trigonal AlSc4YN6 [P3m1] by DFT-HSE06 → elastic constant C33 462.9 GPa, elastic constant C44 143.4 GPa, ν (Hill average) 0.218, speed of sound (longitudinal, polycrystalline) 9.396 km/s, transverse sound velocity v_t of the polycrystalline aggregate 5.642 km/s, Debye temperature Θ_D from the average sound velocity 827.8 K
rhombohedral ZnGeO3 [R32] by DFT-r2SCAN → elastic constant C33 363.1 GPa, elastic constant C44 74.79 GPa, ν (Hill average) 0.334, speed of sound (longitudinal, polycrystalline) 7.076 km/s, transverse sound velocity v_t of the polycrystalline aggregate 3.536 km/s, Debye temperature Θ_D from the average sound velocity 552.5 K
Sc3PtCu2 [P4/mmm] by DFT-PBEsol → elastic constant C33 158.1 GPa, elastic constant C44 54.84 GPa, ν (Hill average) 0.311, speed of sound (longitudinal, polycrystalline) 4.857 km/s, transverse sound velocity v_t of the polycrystalline aggregate 2.543 km/s, Debye temperature Θ_D from the average sound velocity 330.5 K
tetragonal PdNiZrSi2 [I-4m2] by DFT-r2SCAN → elastic constant C33 292.2 GPa, elastic constant C44 84.42 GPa, ν (Hill average) 0.316, speed of sound (longitudinal, polycrystalline) 6.256 km/s, transverse sound velocity v_t of the polycrystalline aggregate 3.245 km/s, Debye temperature Θ_D from the average sound velocity 441.4 K
tetragonal CuNiZrSi2 [I-4m2] by DFT-HSE06 → elastic constant C33 285.2 GPa, elastic constant C44 111.8 GPa, ν (Hill average) 0.264, speed of sound (longitudinal, polycrystalline) 6.772 km/s, transverse sound velocity v_t of the polycrystalline aggregate 3.836 km/s, Debye temperature Θ_D from the average sound velocity 528.7 K
tetragonal V5Si3 [I4/mcm] by DFT-r2SCAN → elastic constant C33 377.1 GPa, elastic constant C44 109.7 GPa, ν (Hill average) 0.242, speed of sound (longitudinal, polycrystalline) 8.334 km/s, transverse sound velocity v_t of the polycrystalline aggregate 4.863 km/s, Debye temperature Θ_D from the average sound velocity 686.0 K; vs experimental value: Poisson's ratio = 0.271, longitudinal speed of sound = 7.82 km/s (by ultrasonic measurement), transverse speed of sound = 4.38 km/s (ultrasonic); V5Si3 (I4/mcm): Debye temperature = 345 K (film, from parallel-resistor fit to resistivity curve, Bloch-Grüneisen resistivity fit)
hexagonal Pt6MoCr [P-6m2] by DFT-PBEsol → elastic constant C33 412.5 GPa, elastic constant C44 65.89 GPa, maximum local spin moment 2.767 μ_B, ν (Hill average) 0.349, speed of sound (longitudinal, polycrystalline) 4.636 km/s, transverse sound velocity v_t of the polycrystalline aggregate 2.235 km/s
tetragonal Rb2SI4 [I4/mmm] by AM05 → elastic constant C33 12.12 GPa, elastic constant C44 3.51 GPa, ν (Hill average) 0.255, speed of sound (longitudinal, polycrystalline) 1.792 km/s, transverse sound velocity v_t of the polycrystalline aggregate 1.028 km/s, Debye temperature Θ_D from the average sound velocity 93.60 K
hexagonal Hf2CS [P6_3/mmc], lattice parameters set to Hf2CSe values by DFT-PBEsol → elastic constant C33 285.8 GPa, elastic constant C44 120.8 GPa, ν (Hill average) 0.183, speed of sound (longitudinal, polycrystalline) 5.224 km/s, transverse sound velocity v_t of the polycrystalline aggregate 3.256 km/s, Debye temperature Θ_D from the average sound velocity 429.2 K
tetragonal Hf5Ta4Ti [P4/mmm] by DFT-PBEsol → elastic constant C33 149.7 GPa, elastic constant C44 42.67 GPa, ν (Hill average) 0.400
hexagonal PbCuLa3S7 [P6_3] by DFT-HSE06 → elastic constant C33 41.07 GPa, elastic constant C44 31.01 GPa, ν (Hill average) 0.304, speed of sound (longitudinal, polycrystalline) 3.791 km/s, transverse sound velocity v_t of the polycrystalline aggregate 2.012 km/s, Debye temperature Θ_D from the average sound velocity 232.5 K
hexagonal Mg6Ba5 [P-6m2] by DFT-r2SCAN → elastic constant C33 36.48 GPa, elastic constant C44 6.21 GPa, ν (Hill average) 0.279, speed of sound (longitudinal, polycrystalline) 3.048 km/s, transverse sound velocity v_t of the polycrystalline aggregate 1.688 km/s, Debye temperature Θ_D from the average sound velocity 163.0 K
Ta2VMo5 [I4/mmm] by DFT-PBEsol → elastic constant C33 439.1 GPa, elastic constant C44 88.01 GPa, ν (Hill average) 0.320, speed of sound (longitudinal, polycrystalline) 5.739 km/s, transverse sound velocity v_t of the polycrystalline aggregate 2.953 km/s, Debye temperature Θ_D from the average sound velocity 394.6 K
tetragonal Cu3Pd5 [I4mm], lattice parameters set to Ag5Cu3 values by DFT-PBEsol → elastic constant C33 135.3 GPa, elastic constant C44 64.84 GPa, ν (Hill average) 0.340, speed of sound (longitudinal, polycrystalline) 4.028 km/s
tetragonal InAuS2 [P4_2/m] by DFT-HSE06 → elastic constant C33 53.03 GPa, elastic constant C44 3.03 GPa, ν (Hill average) 0.248, speed of sound (longitudinal, polycrystalline) 1.686 km/s, transverse sound velocity v_t of the polycrystalline aggregate 0.975 km/s, Debye temperature Θ_D from the average sound velocity 99.52 K
rhombohedral Co3AlSc2 [R-3m] by DFT-PBEsol → elastic constant C33 230.6 GPa, elastic constant C44 43.24 GPa, ν (Hill average) 0.328, speed of sound (longitudinal, polycrystalline) 6.205 km/s, transverse sound velocity v_t of the polycrystalline aggregate 3.139 km/s, Debye temperature Θ_D from the average sound velocity 437.6 K